Simulation summary

Calculations on rhombohedral In$_{4}$Al$_{3}$NP$_{6}$ in R3m with DFT (PBEsol) yield an E$_{form}$ of -0.2 eV atom⁻¹.
In the lab, GaAl2N3 (alloy, P63mc) shows a refractive index of 2.174 (film, in the basal plane, prism coupling at 632.8 nm). Calculations on tetragonal GaAl$_{2}$N$_{3}$ in I$\bar{4}$m2 (-1.5% uniaxial strain along [001]) with HSE06+BSE yield a RI at 589 nm (incl. excitons) of 2.304.
With DFT (PBEsol), we obtain for In2GaBi3 in Cm an average of the 5 shortest interatomic distances from the Ga site of 2.984 angstrom.
With DFT (PBEsol), we obtain for rhombohedral TaMo$_{4}$ in R$\bar{3}$m a lowest optical-branch frequency at the BZ center (negative for an imaginary mode) of 179.4 1/cm.